{"formula": "CuPd2Sc3 (1 1 0) surface", "sg": "P4/mmm", "case": "d_slab = 6.9 Å", "xc": "r2SCAN", "density of electronic states g(E) within roughly 0.2 eV on either side of the Fermi level [states/eV per atom]": 0.749}
{"formula": "Ba2LaO6Ta", "sg": "R-3", "case": "Ba-site Zr, 1/8 substitution", "xc": "MACE-MPA-0 (machine-learned potential)", "substitution energy [eV]": 1.99}
{"formula": "alpha-uranic oxide", "sg": "P-3m1", "case": "neutral interstitial He atom, 36-atom supercell", "xc": "HSE06", "calculated max. energy gap near EF [eV]": 3.058, "calculated occupied-unoccupied gap [eV]": 3.058, "experimental value": "UO3 (P-3m1): band gap 2.26 eV (film, UV-vis spectroscopy)"}
{"formula": "NbGeAs", "sg": "P4/nmm", "case": "(100) surface, 7.1 Å film", "xc": "PET-OMat-S (machine-learned potential)", "surface energy [J m⁻²]": 1.46}
{"formula": "CdGeLi2", "sg": "Fm-3m", "case": "neutral vacant Cd site, 32 atoms per supercell, pure elements as reference", "xc": "PET-MAD-S 1.6 (machine-learned potential)", "defect formation energy [eV]": 0.21}
{"formula": "BaGa2Ni (10-10) surface", "sg": "R-3m", "case": "d_slab = 7.2 Å", "xc": "r2SCAN", "WF [eV]": 3.24}
{"formula": "Al4Ru5W", "sg": "P4/mmm", "case": "neutral Ru-on-Al antisite (next to 5 Al, 8 Ru and 1 W), 40-atom supercell", "xc": "r2SCAN", "maximum host-atom displacement [Å]": 0.106}
{"formula": "Rb3MnH5", "sg": "I4/mcm", "xc": "r²SCAN+rVV10", "remark": "not the ground state", "largest local magnetic moment (spin contribution) [μB]": 3.735}
{"formula": "GePd3Sr2", "sg": "R-3m", "case": "neutral vacant Sr site, 24 atoms per supercell, pure elements as reference", "xc": "optB88-vdW", "remark": "doubtful: it includes the strain energy of another functional's geometry", "defect formation energy [eV]": 1.00}
{"formula": "InPd2Zr3", "sg": "P4/mmm", "case": "In-site Pb, 1/4 substitution", "xc": "r2SCAN", "density of electronic states g(E) within roughly 0.4 eV on either side of the Fermi level [states/eV per atom]": 0.824}
{"formula": "Al3AsNP", "sg": "P1", "case": "P-site C (site 2 of 2), 1/8 substitution", "xc": "r2SCAN", "remark": "doubtful", "substitution energy [eV]": 1.35}
{"formula": "NbSSe3W", "sg": "Pmn21", "case": "S-site P, 1/4 substitution", "xc": "LDA", "density of electronic states g(E) within roughly 0.4 eV on either side of the Fermi level [states/eV per atom]": 0.485}